rock-salt scandium phosphide in Fm-3m, cubic, at 16 gigapascals
functional: MACE-MPA-0 (machine-learned potential)
volume: 16.6 Å³/atom
measured: ScP (Fm-3m) at ambient pressure: volume = 18.74 Å³/atom (diffraction)

S5SeTi2Zr in P3m1, trigonal
functional: PET-MAD-S 1.6 (machine-learned potential)
remark: doubtful: it includes the strain energy of another functional's geometry
formation energy: -1.55 eV/atom

N2ScY in P-3m1, trigonal
functional: r²SCAN
remark: without LO-TO splitting
highest zone-center phonon frequency: 617 cm-1

ordered Mg0.5Zn0.5O in P3m1, trigonal, +1.5% (11-20) biaxial strain
functional: PBEsol+D3
energy relative to the unstrained cell: 2.299 meV/atom
mean in-plane stress, positive in tension: 2.249 GPa

Bi2GeSb2Te7 in P-3m1, trigonal, +1% biaxial strain parallel to (0001), zero out-of-plane strain
functional: rev-vdW-DF2
energy relative to the unstrained cell: 1.558 meV/atom
mean in-plane stress, positive in tension: 0.920 GPa

rhombohedral LaNiO3
functional: PBE+U
formation energy: -2.49 eV/atom

Ag6AuPd in P4/mmm, tetragonal, -0.8% (001) biaxial strain
functional: PBEsol
volume: 16.3 Å³/atom

Na4AuVO5 in Cmcm
functional: PBE+U
largest spin moment on one atom: 1.020 μB

Pt3Sn in Pm-3m, cubic, same cell size and shape as Ti3Sn
functional: PBE
density of states within about 0.2 eV of the Fermi level: 0.308 states/eV per atom
mean Fermi velocity: 2.769 10⁵ m/s
shear modulus (Hill average): 38.52 GPa
Young's modulus (Hill average): 105.0 GPa
elastic constant C11: 172.7 GPa
elastic constant C12: 105.1 GPa

As2B5P3 in R3m, rhombohedral, +3% (0001) biaxial strain
functional: r²SCAN
volume: 13.1 Å³/atom

Si5GeN8 in Pm, -0.75% biaxial strain in the (001) plane
functional: HSE06@PBE
theoretical band gap: 5.53 eV

In2N5Sc2Y in R3m, rhombohedral, -3% (0001) biaxial strain
functional: WC
hole mass (harmonic mean over directions): 0.419 m_e